Simulation summary

NbWO4 (space group Cmmm) by LDA (remark: doubtful: it includes the strain energy of another functional's geometry) => heat of formation -2.58 eV per atom
Ge3Ni4Si (space group #6), +1% uniaxial strain along [001] by PET-OMat-S (machine-learned potential) => energy relative to the unstrained structure 0.428 meV/atom, uniaxial stress (tension positive) 1.004 GPa
NaNdO6Zr2 (space group #225) by PBE => a-axis lattice constant 8.275 angstrom, calculated density 5.224 g/cm³, avg. NN distance rNN 2.240 angstrom, minimum first-shell distance around Nd 2.926 angstrom, maximum distance from Nd to its first-shell neighbors 2.926 angstrom
CuRh (space group #187) by PBE => heat of formation 0.09 eV per atom
ZnTlAlO4 (space group R3m) by PW91 => CBM effective mass 0.20 m0
Ge3Si (space group #187), -2% uniaxial strain along [0001] by Tersoff (force field) => volume per atom 21.7 Å^3/atom
HfMoO5 (space group #107) by AM05 => calculated min. direct gap 0.944 eV
S2W (space group #194), +1.2% biaxial strain in the (0001) plane by MACE-MPA-0+D3(BJ) (machine-learned potential) => volume per atom 18.2 Å^3/atom [measured: unstrained S2W (P63/mmc): volume 17.68 Å³/atom (diffraction)]
Cl8LuTa (space group #3) by PBE+D3(BJ) => a-axis lattice constant 6.191 angstrom, lattice parameter b 7.350 angstrom, lattice constant c 6.225 angstrom, calculated density 3.896 g/cm³, avg. NN distance rNN 2.373 angstrom, cell angle beta (conventional cell) 105.8 degrees
ScSbSe2Te, sheet, +0.5% biaxial strain in its plane by HSEsol => calculated band-gap energy 1.52 eV
O4Sn3Zn (space group #99) by LDA (remark: doubtful: it includes the strain energy of another functional's geometry) => heat of formation -1.42 eV per atom
Ta3NbO10 (space group Pm), at 20 GPa by PBE => mh* (harmonic average over directions) 1.771 m0
Al3As6GaIn2 (space group #8), +2% biaxial strain in the (010) plane by GLLB-SC => calculated min. direct gap 0.772 eV
N2NbTa (space group #51), +1% uniaxial strain along [010], other dimensions held by r2SCAN => DOS within ~0.2 eV of EF 0.165 states/eV per atom, energy relative to the unstrained structure 2.029 meV/atom, uniaxial stress (tension positive) 6.277 GPa
CrN2Ti (space group #123) by PBEsol => net magnetic moment μ 0.59 μ_B/atom
C6GeSi5 (space group #156), +3% uniaxial strain along [11-20], other dimensions held by PBE => CBM effective mass 0.40 m0
MoSe4W (space group #187), -3.6% biaxial strain in the (0001) plane by GFN1-xTB (tight binding) (remark: doubtful: it relaxed to a cell whose proportions differ from the given one's by over 8%) => energy relative to the unstrained structure 29.49 meV/atom, avg. in-plane stress (+ = tension) -7.214 GPa
B2 AlIr (space group #221) by r2SCAN+rVV10 (remark: without LO-TO splitting) => ω_max(Γ) 300 cm⁻¹
CuAl2-type CuIn2 (space group I4/mcm) by PBE => volume per atom 20.5 Å^3/atom
AgBiCl4, isolated sheet, on the lattice of NaBiCl4 by PBEsol => calculated min. direct gap 1.565 eV
zinc-blende GeC (space group F-43m), -1% biaxial strain in the (001) plane by PBEsol => calculated min. direct gap 3.498 eV
AgCrO2 (space group #12), +1.5% biaxial strain in the (010) plane by LDA => net magnetic moment μ 0.00 μ_B/atom
Cl4CsSc (space group #137), -1% biaxial strain in the (001) plane by PET-MAD-S 1.6 (machine-learned potential) => volume per atom 37.8 Å^3/atom
B2 TiRh (space group Pm-3m) by optB88-vdW => volume per atom 14.9 Å^3/atom [measured: TiRh (P4/mmm): volume 14.95 Å³/atom (diffraction)]